| Crystal | Space group | System | Method | Remark | Result | observed |
|---|---|---|---|---|---|---|
| CaCuTeF | P4/nmm | -1.5% biaxial strain in the (001) plane | DFT-HSE06 | - | strain component in the direction normal to (001) 1.608 % | - |
| MgCdSe2 | P4/mmm | on the lattice of CdMgS2 | DFT (LDA) | - | lowest zone-centre optic mode frequency (negative when imaginary) 35.74 cm-1 | - |
| Ga2AlInTeSe3 | Cm | -0.8% biaxial strain in the (100) plane | HSE06+D3(BJ) | without LO-TO splitting | maximum zone-center phonon frequency (no LO-TO splitting) 394 cm-1 | - |
| rubidium hexafluorotantalate(V) | Fm-3m | +2% uniaxial strain along [001] | SG4 | - | theoretical Eg^dir 6.537 eV | - |
| InAl4As4P | R3m | - | PET-MAD-S 1.6+D3(BJ) (machine-learned potential) | - | elastic constant C44 33.23 GPa; VRH Poisson's ratio 0.268; Vickers hardness (empirical model) 5.708 GPa; longitudinal sound velocity vl (polycrystalline) 5.480 km s⁻¹; polycrystalline transverse sound velocity 3.083 km s⁻¹; Debye temperature (elastic) 358.6 K | - |
| PdGaTe4 | P-1 | - | DFT-r2SCAN | - | theoretical bandgap 0.00 eV | - |
| gallium monophosphide | P4_2/mnm | - | DFT-r2SCAN | - | mean atomic volume 21.4 Å3/atom | GaP (F-43m): volume = 20.24 Å³/atom (diffraction) |
| Ta2Pd3Ru3Si4 | I4/mmm | - | DFT-PBEsol | - | theoretical bandgap 0.00 eV | - |
| AlInSbBi | Pmm2 | -2.4% biaxial strain in the (010) plane, other dimensions held | DFT-HSE06 | - | theoretical bandgap 0.42 eV | - |
| AgLaSeS | P3m1 | - | SevenNet-0 (machine-learned potential) | - | bulk modulus B 49 GPa | - |
| TaGe | I4_1md | - | HSE12s | - | theoretical bandgap 0.00 eV | - |
| Tl4CdP4S | R3m | - | DFT-r2SCAN | - | volumetric mass density 6.612 g/cm3; ⟨dNN⟩ 2.588 Å; unit-cell edge length a 4.258 Å; cell length c 52.11 Å; average nearest-neighbor distance at the 4-coordinate Tl site 2.610 Å | - |